First-principles data

1. F₆KMg₂Rb (P4/mmm, No. 123): HSE06@PBE theoretical bandgap energy 9.55 eV
2. GeSSe, atomically thin sheet, on the lattice of SnSSe: DFT (LDA) (remark: doubtful) electron affinity χ 6.45 eV
3. H₃TeCCl₃ (P2₁/c, No. 14), -2% uniaxial strain along [010]: HSE06@PBE theoretical bandgap energy 4.03 eV
4. Mo₃P₂Ru₃ (Pm, No. 6), at 2 GPa: DFT (LDA) mean atomic volume 13.7 Å³ per atom
5. TiTaS4 (P-6m2): rSCAN theoretical bandgap energy 0.00 eV
6. O₄VW (I4̄m2, No. 119): DFT-PBEsol electronic density of states near the Fermi level (within about 0.2 eV) 0.342 states/eV per atom
7. SnGeBi4Se8, sheet: DFT (r2SCAN) unit cell dimension a 4.105 Å, b-axis lattice constant 7.111 Å, ⟨d_NN⟩ 2.826 Å, height difference Δz between the highest and lowest atoms 10.96 Å, shortest bond length from Sn to its first coordination sphere 2.781 Å, maximum distance from Sn to its first-shell neighbors 2.814 Å
8. SrMnBi2 (I-4m2), +2.25% uniaxial strain along [110], other dimensions held: DFT-PBEsol magnetization M 0.00 Bohr magnetons per atom
9. CoHfSi (F4̄3m, No. 216), -2.25% biaxial strain in the (110) plane, other dimensions held: DFT-PBEsol electronic density of states near the Fermi level (within about 0.2 eV) 1.471 states/eV per atom, average band velocity magnitude at E_F 1.692 10⁵ m/s, spin polarisation near the Fermi level -20.64 %, max. atomic spin moment m_s 0.378 μ_B, E(ε) − E(0) 19.45 meV/atom, average in-plane stress (tensile positive) -9.169 GPa
10. Br₄CuGa, atomically thin sheet, +1% biaxial strain in its plane: optB88-vdW E(ε) − E(0) 1.234 meV/atom, average in-plane stress σ_2D (+ tensile, − compressive) 0.450 N/m
11. MoSSe₃Ta (P3m1, No. 156), -1% biaxial strain in the (0001) plane: PBE+D3(BJ) electronic density of states near the Fermi level (within about 0.2 eV) 0.445 states/eV per atom, E(ε) − E(0) 3.120 meV/atom, average in-plane stress (tensile positive) -2.337 GPa
12. AlB₆Co₃O₁₅ (R3, No. 146): DFT (r2SCAN) magnetization M 0.00 Bohr magnetons per atom
13. ScAl2N3 (P63mc), on the lattice of GaAl2N3: DFT-PBEsol theoretical smallest valence-to-conduction band gap at the same k-point 3.136 eV
14. LiMg₇ (P6̄m2, No. 187): vdW-DF-cx electronic density of states near the Fermi level (within about 0.2 eV) 0.383 states/eV per atom
15. GeO (Cmce, No. 64): DFT (LDA) harmonic average of the effective mass of holes over crystal directions 1.012 mₑ
16. Cl₆CuK₃Na (R3̄m, No. 166): DFT (LDA) magnetization M 0.07 Bohr magnetons per atom
17. ScGa2AlO6 (R3): DFT-PBE (remark: doubtful) harmonic average of the effective mass of holes over crystal directions 2.038 mₑ
18. SSb₄Te₅ (Pm, No. 6): PET-OMAD-S+D3(BJ) (machine-learned potential) mean atomic volume 28.4 Å³ per atom
19. AlBBaF₂O₃ (P6̄2c, No. 190), -1.5% biaxial strain in the (0001) plane: PET-OMAD-S (machine-learned potential) mean atomic volume 11.8 Å³ per atom [observed: unstrained AlBBaF2O3 (P63/m): volume 12.12 Å³/atom (diffraction)]
20. CaLi₂O₇Ta₂ (I4/mmm, No. 139), on the lattice of Li2SrTa2O7: DFT-PBEsol theoretical bandgap energy 2.07 eV
21. CdSeSnTe (R3m, No. 160), on the lattice of SnGeSeTe: rVV10 ⟨d_NN⟩ 2.981 Å, ⟨d_NN⟩ (Cd site, 6-fold coordination) 3.023 Å
22. AlInN₂ (P4̄m2, No. 115): GW (G0W0 from PBE) theoretical smallest valence-to-conduction band gap at the same k-point 2.068 eV [observed: Al0.5In0.5N (alloy, wurtzite, P63mc): optical gap 2.56 eV (film, sputtered on sapphire, degenerate n-type 10^20-10^21 cm-3, Burstein-Moss shifted)]
23. HfO₄Ti (P4̄m2, No. 115): revPBE formation energy -2.96 eV/atom [observed: HfO4Ti (orthorhombic alpha-PbO2 type, disordered, Pbcn): formation enthalpy -2034 kJ/mol (powder, 298 K, oxide-melt solution calorimetry with tabulated oxide enthalpies)]
24. I₂KNa (R3̄m, No. 166), -1.5% biaxial strain in the (0001) plane: DFT-PBEsol (remark: without LO-TO splitting) highest Γ-point phonon frequency 155 cm⁻¹